Calculated properties

Crystal  Space group  System  Method  Remark  Result  lab value
LuAgSn  P-62m  -  DFT (PBEsol)  -  ΔEf -0.55 eV/atom  -
Cr3Te4  C2/m  -  DFT (PBE)  -  average DOS within approximately ±0.2 eV of the Fermi level 0.335 states/eV per atom; spin polarization P close to the Fermi level 89.06 %; largest local spin magnetic moment μ_spin 3.376 μ_B  ordered moment = 2.68 μB (monoclinic, single crystal, for Cr, 3 K, field-dependent magnetization M(H))
PbI₂  No. 136  -  DFT (PBE)  -  calculated bandgap energy 1.95 eV  PbI2 (P-3m1): band gap = 2.6 eV (300 K)
ScTaIn₂As₂  No. 22  -  PET-OMAD-S (machine-learned potential)  -  bulk modulus B 108 GPa  -
Ge₂BiGa₃Se₈  No. 21  -  PET-OMAD-S (machine-learned potential)  without LO-TO splitting  top zone-centre optical mode 247 1/cm  -
Mg3STe2  I-4m2  -  MACE-MPA-0 (machine-learned potential)  -  V/N 30.5 Å³/atom  -
TaMo₃Se₈  No. 44  (010) plane strained biaxially by +1%  DFT (PBE)  doubtful  average DOS within approximately ±0.4 eV of the Fermi level 0.261 states/eV per atom  -
Cs2LiSbI6  Fm-3m  +1.5% biaxial strain in the (001) plane, other dimensions held  DFT (r2SCAN)  doubtful  mh* (harmonic average over directions) 0.974 m_e  -
NaLaTi₂O₆  No. 38  under +5.4% shear between [010] and [001]  DFT (r2SCAN)  -  electron band mass 0.88 m_e  -
Cs₂PdF₄  No. 139  -  MACE-MPA-0 (machine-learned potential)  -  V/N 21.2 Å³/atom  -
SrFe₂P₄O₁₄  No. 2  (001) plane strained biaxially by -1.5%  vdW-DF-cx  not the ground state  calculated bandgap energy 0.36 eV  -
ZrTi2VSi4  Pmm2  -  DFT (PBEsol)  -  ΔEf -0.53 eV/atom  -
SiO2  P6322  +1.5% biaxial strain in the (11-20) plane  DFT (PBE)  -  electron band mass 0.56 m_e  SiO2 (amorphous): electron mass = 0.5 m_e (film, tunnelling effective mass, thermally grown thin oxide, Fowler-Nordheim tunnelling)
MgCuZn2O4  P-42m  -  DFT (PBE)  -  V/N 12.2 Å³/atom  -
Y₂ZrO₅  No. 15  -  DFT (PBE)  without LO-TO splitting  top zone-centre optical mode 679 1/cm  -
MgCd₂ZnTe₄  No. 82  (001) plane strained biaxially by -0.5%  PET-OMat-S (machine-learned potential)  -  strain energy 0.232 meV per atom; mean in-plane stress σ∥ (positive = tensile) -0.212 GPa  -
SnGe₅Si₂  No. 156  -  GFN1-xTB (tight binding)  -  V/N 24.5 Å³/atom  -
YGaN₂  No. 156  -  GW (G0W0 from LDA)  -  calculated smallest valence-to-conduction band gap at the same k-point 2.025 eV  -
In3GaS6  R3  +3% biaxial strain in the (0001) plane  DFT (r2SCAN)  -  V/N 22.0 Å³/atom  -
ScTaNb₂Mn₂  No. 44  pressure: 15 GPa  DFT (PBE)  -  average DOS within approximately ±0.2 eV of the Fermi level 0.689 states/eV per atom  -
Hf₃WO₈  No. 21  -  DFT (r2SCAN)  doubtful: a missing or small moment may come from starting with too little spin, or none  average DOS within approximately ±0.4 eV of the Fermi level 0.556 states/eV per atom  -
Mg₃ZnO₄  No. 65  (001) plane strained biaxially by +2.4%  rigid-ion Morse (force field)  -  strain energy 11.28 meV per atom; mean in-plane stress σ∥ (positive = tensile) 7.738 GPa  -
GeF₂  No. 19  -  DFT (r2SCAN)  doubtful: it includes the strain energy of another functional's geometry  energy per atom referenced to the Pnma structure -5.01 meV per atom  -
VS₂  -  free-standing 2D crystal, +1.5% uniaxial strain along the shortest lattice vector  DFT-LDA  -  E_vac − EF 6.25 eV  -